DFT results

WC gives wurtzite MgTe (P63mc) (-0.75% biaxial strain in the (0001) plane) an average volume per atom of 33.1 Å³/atom. In experiments on unstrained MgTe (P63mc), the volume is 32.42 Å³/atom (diffraction).

DFT-PBEsol gives the tantalum tungsten nitride Ta₃W₅N₈ (C2/m) an average volume per atom of 10.2 Å³/atom.

BLYP predicts that the Nb-Ni compound NbNi₃ (Pmmn) (+1.6% biaxial strain in the (010) plane) has an average volume per atom of 13.2 Å³/atom. When unstrained NbNi3 (Pmmn) is measured, the volume is 12.32 Å³/atom (diffraction).

r2SCAN+rVV10 predicts that the strontium calcium nitride SrCa₂N₂ (P3̄m1) has an average volume per atom of 18.4 Å³/atom.

PET-MAD-S 1.6 (machine-learned potential) gives LaScGa2 (P4/mmm) an average volume per atom of 22.4 Å³/atom.

SCC-DFTB (tight binding) gives 2H-silicon (-1.5% biaxial strain in the (0001) plane) an average volume per atom of 19.9 Å³/atom. Measurements on unstrained Si (Fd-3m) find a volume of 20.02 Å³/atom (298 K, diffraction).

DFT-PBEsol predicts that Al₂TeSe₄ (I4/m) has an average volume per atom of 25.1 Å³/atom.

DFT-r2SCAN predicts that the lanthanum palladium aluminum silicide La₃PdAl₃Si₂ (P6̄2m) has an average volume per atom of 22.3 Å³/atom.

rVV10 gives Mo₃SnS₇Se (P3m1) an average volume per atom of 20.0 Å³/atom.

DFT (LDA) gives RbZnCdBO3Cl2 (R3) an average volume per atom of 21.8 Å³/atom.

revTPSS predicts that Al2PAs (R-3m) (+1.6% biaxial strain in the (0001) plane) has an average volume per atom of 17.3 Å³/atom.

SevenNet-0 (machine-learned potential) gives ordered Mg₀.₂₅Cd₀.₂₅Zn₀.₅Se (P4̄2m) an average volume per atom of 26.0 Å³/atom.

PBEsol+U gives BaCdOPo (P6₃mc) an average volume per atom of 28.6 Å³/atom.

DFT (LDA) predicts that Sn₂Pb₃Se₂Te₃ (R3m) has an average volume per atom of 29.4 Å³/atom.

DFT-r2SCAN gives VMo3 (Fm-3m) an average volume per atom of 15.0 Å³/atom.

r2SCAN+SOC gives fluorite-type PtSn₂ (Fm3̄m) (+2% biaxial strain in the (111) plane) an average volume per atom of 23.0 Å³/atom. Measurements on unstrained PtSn2 (Fm-3m) find a volume of 22.19 Å³/atom (diffraction).

AM05 predicts that AgSn5 (Cmmm) has an average volume per atom of 24.7 Å³/atom.

vdW-DF3-opt2 gives the strontium calcium cobalt silicide Sr₂CaCo₃Si₆ (C2/m) an average volume per atom of 17.9 Å³/atom.

DFT-r2SCAN gives GaGeO₃ (P3̄1m) an average volume per atom of 12.4 Å³/atom.

r2SCAN+SOC gives the Sc-Rh-In compound Sc₂Rh₃In₂ (R3̄m) an average volume per atom of 18.2 Å³/atom.

WC predicts that tungsten diboride (WB₂) (R3̄m) has an average volume per atom of 9.1 Å³/atom. Experimentally, WB2 (P6/mmm) has a volume of 8.03 Å³/atom (diffraction).

PET-OMat-S (machine-learned potential) predicts that copper gallium oxide (CuGaO₂) (I4̄2d) has an average volume per atom of 12.2 Å³/atom. Experiment gives CuGaO2 (R-3m) a volume of 11.32 Å³/atom (diffraction).

optPBE-vdW gives TeSe₂ (R3̄m) (+1% uniaxial strain along [1-100]) an average volume per atom of 29.7 Å³/atom.

DFT-PBEsol predicts that ordered Ca₃Si₀.₅Ge₀.₅O (Imm2) (at 2 GPa) has an average volume per atom of 19.8 Å³/atom.